First-principles data

Calculations on BrCl (Cmcm, orthorhombic) with rVV10 (remark: doubtful: it relaxed to a cell whose proportions differ from the given one's by over 8%) yield a cell volume per atom of 28.4 Å3/atom.
With r²SCAN, we obtain for FeAl (Imma) (+2% biaxial strain in the (001) plane) a cell volume per atom of 13.1 Å3/atom. In the lab, unstrained FeAl (Pm-3m) shows a volume of 12.32 Å³/atom (diffraction).
Calculations on ZrTeHBr (R3m, rhombohedral) with rVV10 yield a cell volume per atom of 21.6 Å3/atom.
With GGA-PBEsol, we obtain for Pb3ZnSeTe3 (Pm) a cell volume per atom of 33.8 Å3/atom.
With PET-MAD-S 1.6 (machine-learned potential), we obtain for CaHfSe3 (P-1, triclinic) a cell volume per atom of 26.9 Å3/atom.
With GGA-PBEsol, we obtain for scheelite-type BaMoO4 (I4_1/a, tetragonal) (biaxially strained by +0.75% in the (001) plane) a cell volume per atom of 16.5 Å3/atom. In the lab, unstrained BaMoO4 (I41/a) shows a volume of 16.67 Å³/atom (298 K, diffraction).
With r²SCAN, we obtain for Pt3Si (C2/m) a cell volume per atom of 14.9 Å3/atom.
Calculations on V3NbC2N2 (Pmm2, orthorhombic) with GGA-PBEsol yield a cell volume per atom of 9.3 Å3/atom.